Simulation summary

- Y6RhS4 (space group Cmcm): DFT (r2SCAN) log moment slope with log volume 1.09, hydrostatic bulk modulus 85.2 GPa
- YBiRuO6 (space group P-31c): DFT (r2SCAN) log moment slope with log volume -1.47, hydrostatic bulk modulus 96.9 GPa
- Mn2CrSi (space group Fm-3m): DFT (r2SCAN) log moment slope with log volume 1.09, hydrostatic bulk modulus 74.7 GPa
- L21 Ru2MnSi: DFT (r2SCAN) log moment slope with log volume 0.74, hydrostatic bulk modulus 257 GPa
- C15 ZrZn2 (space group Fd-3m): DFT (r2SCAN) log moment slope with log volume 0.53, hydrostatic bulk modulus 113 GPa
- Nb3Co3Ir2 (space group Pmmm): DFT (r2SCAN) log moment slope with log volume 5.00, hydrostatic bulk modulus 228 GPa
- LaNiO3 (space group Imma): r2SCAN+U log moment slope with log volume 1.39, hydrostatic bulk modulus 172 GPa; vs measured: LaNiO3 (R-3c): bulk modulus = 188 GPa (powder, room-temperature measurement)
- LaVNiP2 (space group I-4m2): DFT (r2SCAN) log moment slope with log volume 0.72, hydrostatic bulk modulus 105 GPa
- HfCrSb4 (space group Cm): DFT (r2SCAN) log moment slope with log volume 0.91, hydrostatic bulk modulus 58.6 GPa
- MnCr2Te6 (space group C2/m): r2SCAN+rVV10 log moment slope with log volume 0.45, hydrostatic bulk modulus 34.5 GPa
- CrCoRuSi (space group F-43m): DFT (r2SCAN) log moment slope with log volume 0.77, hydrostatic bulk modulus 248 GPa
- CeNiSnH (space group Pnma): DFT (r2SCAN) log moment slope with log volume 1.07, hydrostatic bulk modulus 77.1 GPa
- CrPdP (space group P-62m): DFT (r2SCAN) log moment slope with log volume 0.72, hydrostatic bulk modulus 150 GPa
- ZrTa2Ru3 (space group P4/mmm): DFT (r2SCAN) log moment slope with log volume -3.85, hydrostatic bulk modulus 206 GPa
- Ag3CrSe4 (space group P-43m): r2SCAN+rVV10 log moment slope with log volume -0.36, hydrostatic bulk modulus 22.5 GPa
- MnIr4Al3 (space group I4/mmm): DFT (r2SCAN) log moment slope with log volume 0.39, hydrostatic bulk modulus 242 GPa